DFT results

trigonal TiMo2S3Se3 (space group #156) (with the lattice vectors of Hf2TiS3Se3) was studied in r2SCAN+rVV10 (remark: without LO-TO splitting), where its highest phonon wavenumber at q = 0 (without LO–TO splitting) equals 324 1/cm.
Within DFT (PBEsol), rutile VO2 (uniaxial strain ε = +2% along [110]) is found to have a total magnetic moment per atom of 0.32 μB per atom.
CsMgBeCl5 (space group P1) was studied in DFT (PBEsol), where its average volume per atom equals 28.5 Å^3/atom.
monoclinic Ti2LaNaO6 (space group #12) was studied in hybrid DFT (HSE06), where its electron band mass equals 1.17 m_e.
wurtzite-derived Zn2PN3 (+2% [100] uniaxial strain, lateral dimensions fixed) was studied in DFT (r2SCAN), where its strain energy per atom equals 4.375 meV per atom and its uniaxial stress σ (positive in tension) equals 6.625 GPa.
Within HSEsol, FeSi2 (space group Fm-3m) (+0.5% biaxial strain in the (111) plane) is found to have a calculated energy gap of 0.00 eV. Measurements on unstrained FeSi2 (beta (orthorhombic), Cmce) find a band gap of 0.81 eV (single crystal, 70 K, optical transmission).
rhombohedral InKO2 (space group #166) (with the lattice vectors of KLuO2) was studied in PBEsol+D4, where its static dielectric constant ε0 equals 11.4.
Within PET-OMAD-S (machine-learned potential), tetragonal SiSe2 (space group #122) (under an applied pressure of 3 GPa) is found to have a lowest optical-branch frequency at the BZ center (negative for an imaginary mode) of 77.22 1/cm, an isotropic average of the lattice thermal conductivity tensor at 300 K of 4.564 W/(m·K), a lattice thermal conductivity perpendicular to the c axis at 300 K of 3.863 W/(m·K), a lattice thermal conductivity in the c direction at 300 K of 5.966 W/(m·K) and a direction-averaged lattice contribution to the thermal conductivity at 300 K with every element isotopically pure of 4.762 W/(m·K).
tetragonal WNbTi2N2 (space group #99) was studied in DFT (PBEsol), where its density of electronic states g(E) within roughly 0.2 eV on either side of the Fermi level equals 0.831 states/eV per atom, its Hill shear modulus equals 110.7 GPa, its E_VRH equals 286.6 GPa, its stiffness matrix element C11 equals 424.0 GPa, its stiffness matrix element C12 equals 189.7 GPa and its stiffness matrix element C13 equals 154.1 GPa.
WMo2STe3Se2 (space group Cm) (+1.5% biaxial strain in the (001) plane) was studied in RS-DDH, where its calculated energy gap equals 1.15 eV.
cubic Al4Ni3Pt (space group #229) was studied in rMS-RPBEl, where its ΔHf equals -0.76 eV per atom.
Within rVV10, cubic YK2O6I (space group #225) (biaxial ε∥ = +2%, (001) plane) is found to have a strain energy per atom of 9.504 meV per atom and a half-trace of the in-plane stress tensor (compression negative) of 5.014 GPa.
Within MACE-MPA-0 (machine-learned potential), tetragonal Ag2GeMoN4 (space group #82) is found to have a lowest optical-branch frequency at the BZ center (negative for an imaginary mode) of 21.07 1/cm.
Within rVV10, monoclinic NiMnCo4Fe6 (space group #12) (remark: doubtful: it includes the strain energy of another functional's geometry) is found to have a ΔHf of 0.04 eV per atom.
Within PET-MAD-S 1.6 (machine-learned potential), monoclinic AlCdCuSe3 (space group #8) (remark: without LO-TO splitting) is found to have a highest phonon wavenumber at q = 0 (without LO–TO splitting) of 369 1/cm.
Within rev-vdW-DF2, tetragonal TiGe3 (space group #139) is found to have a density of electronic states g(E) within roughly 0.2 eV on either side of the Fermi level of 0.608 states/eV per atom and a mean Fermi velocity ⟨vF⟩ of 4.617 10⁵ m/s.
Within hybrid DFT (HSE06), monoclinic ZrYP2 (space group #12) is found to have a density of electronic states g(E) within roughly 0.4 eV on either side of the Fermi level of 0.320 states/eV per atom.
orthorhombic FeIrSrGe2 (space group #22) was studied in DFT (PBEsol) (remark: doubtful: it relaxed to a cell whose proportions differ from the given one's by over 8%), where its total magnetic moment per atom equals 0.12 μB per atom.
Within DFT (PBEsol), tetragonal SnAuCa2 (space group #123) is found to have a ΔHf of -0.74 eV per atom.
MAX-phase AlTi2N (biaxial ε∥ = +1%, (0001) plane) was studied in optB86b-vdW, where its density of electronic states g(E) within roughly 0.2 eV on either side of the Fermi level equals 0.479 states/eV per atom, its strain energy per atom equals 2.434 meV per atom and its half-trace of the in-plane stress tensor (compression negative) equals 3.185 GPa.
cubic PtTi3 (space group #223) (biaxial ε∥ = -2%, (111) plane) was studied in PET-OMAD-S (machine-learned potential), where its average volume per atom equals 15.1 Å^3/atom. Measurements on unstrained PtTi3 (Pm-3n) find a volume of 15.91 Å³/atom (diffraction).
Ti2Pt2GeSi (space group P-4m2) (+1.2% biaxial strain in the (001) plane) was studied in DFT (r2SCAN), where its unit cell dimension a equals 4.227 Å, its length of lattice vector c equals 5.833 Å, its density equals 9.346 g cm⁻³, its nearest-neighbor distance averaged over all atoms equals 2.560 Å, its shortest Ge–X distance (X in the first shell) equals 2.591 Å and its longest Ge bond length in the first coordination shell equals 2.591 Å.
Within DFT (PBEsol), rhombohedral Ga2MgSiO6 (space group #146) is found to have an average volume per atom of 9.2 Å^3/atom.
Within PET-MAD-S 1.6 (machine-learned potential), rhombohedral Cu3PtTa2 (space group #166) is found to have an average volume per atom of 14.2 Å^3/atom.
Within rVV10, rhombohedral HfNa2I6 (space group #148) is found to have a calculated lowest direct band-gap energy E_dir of 2.004 eV.
hexagonal SnTe (space group #194) was studied in HSE03, where its average volume per atom equals 32.8 Å^3/atom. As measured, SnTe (Fm-3m) has a volume of 31.55 Å³/atom (diffraction).
Within r2SCAN+rVV10, ZrMoSe3Te (space group P3m1) (-0.5% biaxial strain in the (0001) plane) is found to have a unit cell dimension a of 3.499 Å, a length of lattice vector c of 13.50 Å, a density of 6.399 g cm⁻³, a nearest-neighbor distance averaged over all atoms of 2.647 Å, a shortest Te–X distance (X in the first shell) of 2.909 Å and a longest Te bond length in the first coordination shell of 2.909 Å.
cubic PbCuRhTi (space group #216) was studied in DFT (LDA), where its lowest optical-branch frequency at the BZ center (negative for an imaginary mode) equals 102.3 1/cm.
hexagonal FeB2 (space group #191) was studied in rVV10, where its density of electronic states g(E) within roughly 0.2 eV on either side of the Fermi level equals 0.930 states/eV per atom, its mean Fermi velocity ⟨vF⟩ equals 2.419 10⁵ m/s, its spin polarization P close to the Fermi level equals -62.59 % and its maximum local spin moment equals 0.662 μ_B.
Within DFT (r2SCAN), tetragonal PdIrNb2 (space group #123) is found to have a ΔHf of -0.47 eV per atom.
YHBr2 (space group P63/mmc) was studied in r2SCAN+D3(BJ), where its bulk modulus B0 equals 29 GPa.
4H-SnS2 (space group P63mc) was studied in DD-r2SCANH, where its calculated energy gap equals 2.35 eV. Experiment gives it a band gap of 2.22 eV (4-layer polytype, optical absorption).